Computed values

Task: estimate the optB88-vdW result for FePS3 (space group #12) (+2.4% biaxial strain parallel to (001)) (remark: not the ground state).
Answer: largest atomic spin magnetic moment 3.305 Bohr magnetons, strain energy E_s 10.13 meV atom⁻¹ and mean in-plane stress (negative in compression) 3.345 GPa
In the lab, unstrained FePS3 (monoclinic layered, C2/m) shows an ordered moment of 4.52 μB (single crystal, for Fe, 2 K, single-crystal neutron diffraction).

Task: estimate the r2SCAN result for zirconium cobalt nickel silicide (Zr3Co2Ni2Si5) (space group #25) (fixed Ti3Co2Ni2Si5 cell).
Answer: density of states N(E) averaged over approximately E_F ± 0.4 eV 0.317 states/eV per atom